First-principles data

* tetragonal Bi1 Sb3 Zn2 [P4_1], temperature: 300: r2SCAN κL along c at 300 K (r2SCAN-BTE) 3.63 W/m-K
* rhombohedral Mo1 O12 Sm6 [R-3], temperature: 300: r2SCAN κL along c at 300 K (r2SCAN-BTE) 4.16 W/m-K
* KTlIn2Te4 [I422], temperature: 300: r2SCAN+rVV10 κL along c at 300 K (r2SCAN-BTE) 1.15 W/m-K
* rhombohedral Ge2 Sb1 Sc1 Te6 [R3], temperature: 300: r2SCAN+rVV10 κL along c at 300 K (r2SCAN-BTE) 1.02 W/m-K
* orthorhombic Cd1 Cs3 Ga1 S4 [P2_12_12_1], temperature: 300: r2SCAN κL along c at 300 K (r2SCAN-BTE) 0.26 W/m-K
* orthorhombic Ca2 Cd1 Sb2 [Cmc2_1], temperature: 300: r2SCAN+rVV10 κL along c at 300 K (r2SCAN-BTE) 0.61 W/m-K
* monoclinic Al1 Be2 Li1 S4 [Pc], temperature: 300, grain: 20: r2SCAN κL along c at 300 K (r2SCAN-BTE) 27.29 W/m-K
* orthorhombic As1 H1 La1 P1 Si1 [Pca2_1], temperature: 300: r2SCAN κL along c at 300 K (r2SCAN-BTE) 10.11 W/m-K
* monoclinic Be1 Nd2 O4 [P2_1/c], temperature: 300: r2SCAN κL along c at 300 K (r2SCAN-BTE) 3.32 W/m-K
* cubic Ge1 Hg1 Sr2 [Fm-3m], temperature: 300: r2SCAN κL along c at 300 K (r2SCAN-BTE) 0.94 W/m-K
* trigonal As2 Mg1 O6 [P-31m], temperature: 300: r2SCAN κL along c at 300 K (r2SCAN-BTE) 9.39 W/m-K
* IrSbTe [P213], temperature: 300: r2SCAN κL along c at 300 K (r2SCAN-BTE) 17.75 W/m-K
* B3 BeSe, temperature: 300: r2SCAN κL along c at 300 K (r2SCAN-BTE) 99.98 W/m-K, relative increase in r²SCAN κ_lat at T = 300 K on removing phonon-isotope scattering 139.3 %
* rhombohedral C6 Si5 [R-3c], temperature: 300: r2SCAN κL along c at 300 K (r2SCAN-BTE) 139.58 W/m-K
* GaAlN2 [P3m1], temperature: 300: r2SCAN κL along c at 300 K (r2SCAN-BTE) 132.79 W/m-K
* calcite-type ScBO3 [R-3c], temperature: 300: r2SCAN κL along c at 300 K (r2SCAN-BTE) 17.16 W/m-K [measured: thermal conductivity = 23 W/(m K) (along c, 300 K, absolute steady-state longitudinal heat flow)]
* monoclinic B4 O8 Si1 [C2], temperature: 300: r2SCAN κL along c at 300 K (r2SCAN-BTE) 55.51 W/m-K
* hexagonal Cu1 La1 O2 [P6_3/mmc], temperature: 300: r2SCAN κL along c at 300 K (r2SCAN-BTE) 15.44 W/m-K, lattice heat conductivity over linear thermal expansivity (λ_lat/α) at 300 K with the r2SCAN functional 3.94 MW/m
* tetragonal Cd1 Sb2 [I4_122], temperature: 300: r2SCAN+rVV10 κL along c at 300 K (r2SCAN-BTE) 2.52 W/m-K
* tetragonal Au1 Ge1 In1 Te4 [I-4], temperature: 300: r2SCAN κL along c at 300 K (r2SCAN-BTE) 0.78 W/m-K
* trigonal Cd2 Mg8 S9 Se1 [P3m1], temperature: 300: r2SCAN κL along c at 300 K (r2SCAN-BTE) 2.89 W/m-K
* monoclinic Cs1 Cu2 Nb1 Te4 [C2], temperature: 300: r2SCAN+rVV10 κL along c at 300 K (r2SCAN-BTE) 0.61 W/m-K
* Cs3SbTe4 [Pnma], temperature: 300: r2SCAN+rVV10 κL along c at 300 K (r2SCAN-BTE) 0.20 W/m-K
* pyrite-type MgO2, temperature: 300: r2SCAN κL along c at 300 K (r2SCAN-BTE) 39.49 W/m-K, relative increase in r²SCAN κ_lat at T = 300 K on removing phonon-isotope scattering 6.5 %
* tetragonal As2 Mg1 Zn2 [I4_1/acd], temperature: 300: r2SCAN+rVV10 κL along c at 300 K (r2SCAN-BTE) 1.52 W/m-K
* rhombohedral As2 Ba1 Ce1 [R-3m], temperature: 300: r2SCAN+rVV10 κL along c at 300 K (r2SCAN-BTE) 7.94 W/m-K
* AlVO4 [R-3], temperature: 300: r2SCAN+rVV10 κL along c at 300 K (r2SCAN-BTE) 3.51 W/m-K
* trigonal La1 O6 Sb1 Si1 [P312], temperature: 300: r2SCAN κL along c at 300 K (r2SCAN-BTE) 7.60 W/m-K
* orthorhombic Ag1 K1 Te2 Zn1 [Pnma], temperature: 300: r2SCAN+rVV10 κL along c at 300 K (r2SCAN-BTE) 0.59 W/m-K
* rutile HfO2, temperature: 300: r2SCAN κL along c at 300 K (r2SCAN-BTE) 34.47 W/m-K [measured: HfO2 (monoclinic, P21/c): thermal conductivity = 1.67 W/(m K) (311 K)]
* 2H-MoTe2 [P6_3/mmc], temperature: 300: r2SCAN+rVV10 κL along c at 300 K (r2SCAN-BTE) 2.31 W/m-K [measured: thermal conductivity = 2.5 W/(m K) (single crystal, along c, 300 K, TDTR)]
* tetragonal Be4 N2 O3 Si1 [I-4m2], temperature: 300, grain: 20: r2SCAN κL along c at 300 K (r2SCAN-BTE) 95.39 W/m-K